First-principles data

* YFeO3 in P63/mmc, spins alternating (0001) planes: r²SCAN highest spin moment of any atom 4.120 μB, ΔE relative to the FM-initialized calculation -4.81 meV per Fe atom
* NbAl in Cmmm, orthorhombic: r²SCAN bulk modulus 154 GPa
* MgCuF4 in Cmmm: PET-OMat-S (machine-learned potential) (remark: without LO-TO splitting) highest phonon wavenumber at q = 0 (without LO–TO splitting) 501 cm⁻¹
* TiSnSe4 in P3m1, trigonal, uniaxial strain ε = +1.5% along [0001]: LDA (remark: without LO-TO splitting) highest phonon wavenumber at q = 0 (without LO–TO splitting) 275 cm⁻¹
* CuAl3 in C2/m, monoclinic, uniaxial strain ε = -1.2% along [100]: GGA-PBEsol longest Cu–neighbour distance in the first coordination sphere 2.809 angstrom, average transverse strain 0.491 %
* IrAl5Cu in P-6m2: r²SCAN electronic DOS in a window of about ±0.4 eV centered on the Fermi energy 0.378 states/eV per atom
* TaCo2Al in P4/mmm, tetragonal, ferromagnetic: GGA-PBE electronic DOS in a window of about ±0.4 eV centered on the Fermi energy 0.695 states/eV per atom, spin polarization near E_F 15.29 %, highest spin moment of any atom 0.808 μB [experimental value: TaCo2Al (Fm-3m): ordered moment 0.75 μB (for Co)]
* InAsS4, sheet, +1% biaxial strain in its plane: GGA-PBE (remark: doubtful: the average over energy may be far from the value at the Fermi level itself, and can even change the other way) electronic DOS in a window of about ±0.2 eV centered on the Fermi energy 0.385 states/eV per atom
* IrRu2Co in P-6m2, hexagonal: GGA-PBEsol enthalpy of formation 0.07 eV per atom
* YScInN3 in Cmcm, orthorhombic: GGA-PBE atomic volume 13.2 Å^3/atom
* NbVN2 in Pmm2, orthorhombic: GGA-PBEsol atomic volume 9.5 Å^3/atom
* EuZn2Ge2 in P4/nmm, tetragonal, under biaxial strain of +4.5% in the (110) plane, other dimensions fixed: GGA-PBEsol (remark: doubtful) electronic DOS in a window of about ±0.2 eV centered on the Fermi energy 0.502 states/eV per atom, spin polarization near E_F 56.04 %
* BiSbSe2Te, sheet: LDA (remark: without LO-TO splitting) highest phonon wavenumber at q = 0 (without LO–TO splitting) 192 cm⁻¹
* copper monoxide in P6_3mc, hexagonal: GGA-PBEsol Debye temperature from elastic wave velocities 276.2 K [experimental value: CuO (C2/c): Debye temperature 390 K (calorimetric, low-temperature heat capacity)]
* PbHgSe2 in P3m1, trigonal: GLLB-SC computed energy gap 0.98 eV
* SnGeSi2O8 in C2, -1.6% uniaxial strain along [100]: r2SCAN+rVV10 conduction-band effective mass 0.54 mₑ
* GeSiO4 in Cmmm, orthorhombic, 2 GPa: GW (G0W0@PBE) computed energy gap 5.19 eV
* AgCu3Ni2Sn2 in Pm, monoclinic: SevenNet-l3i5 (machine-learned potential) polycrystalline shear modulus in the Voigt-Reuss-Hill approximation 24.74 GPa, E_VRH 69.38 GPa, Voigt-Reuss-Hill Poisson ratio ν_VRH 0.402, speed of sound (longitudinal, polycrystalline) 4.048 km/s, isotropic aggregate V_S 1.637 km/s, Debye temperature from elastic wave velocities 225.3 K
* In2Ga3AlN6 in P3m1, trigonal: GGA-PBEsol (remark: without LO-TO splitting) highest phonon wavenumber at q = 0 (without LO–TO splitting) 778 cm⁻¹
* scheelite-type AgTcO4 in I41/a: GGA-PBEsol conduction-band effective mass 1.05 mₑ
* B2NP in R3m, rhombohedral, ε_biax = -1.6% in the (0001) plane: GGA-PBEsol atomic volume 8.5 Å^3/atom
* orthorhombic perovskite potassium metaniobate, uniaxial strain ε = +2% along [100]: HSE06@PBE computed direct band gap 4.673 eV
* Mn6GaAgN2 in Fm-3m: LDA (remark: doubtful) electronic DOS in a window of about ±0.2 eV centered on the Fermi energy 1.241 states/eV per atom, highest spin moment of any atom 0.652 μB
* titanium(III) oxybromide, 2D slab: WC WF 4.83 eV
* Ho2NiGa12 in P4/nbm, tetragonal: GGA-PBE enthalpy of formation -0.35 eV per atom
* GaAl3As4 in Amm2, orthorhombic, uniaxial strain ∥ [100]: +3%, transverse dimensions constant: GGA-PBEsol (remark: doubtful: the k-mesh, or the interpolation on it, may be too coarse) static k value 13.1
* Fe2OS in R3m, rhombohedral: GGA-PBEsol average v_F 1.432 10⁵ m/s, highest spin moment of any atom 3.029 μB
* α-hafnium nitride bromide, 6 GPa: PBE0@PBE computed direct band gap 3.952 eV
* Pd2GeBi in Cm, monoclinic, uniaxial strain ε = +1% along [100]: PET-MAD-S 1.6 (machine-learned potential) atomic volume 19.5 Å^3/atom
* TaW6 in Fmmm, orthorhombic: GFN1-xTB (tight binding) atomic volume 17.0 Å^3/atom
* hcp Hf in P63/mmc: revPBE atomic volume 23.0 Å^3/atom [experimental value: volume 22.35 Å³/atom (diffraction)]
* Au3Bi in Fm-3m, cubic: PBEsol+SOC (remark: doubtful) electronic DOS in a window of about ±0.2 eV centered on the Fermi energy 0.510 states/eV per atom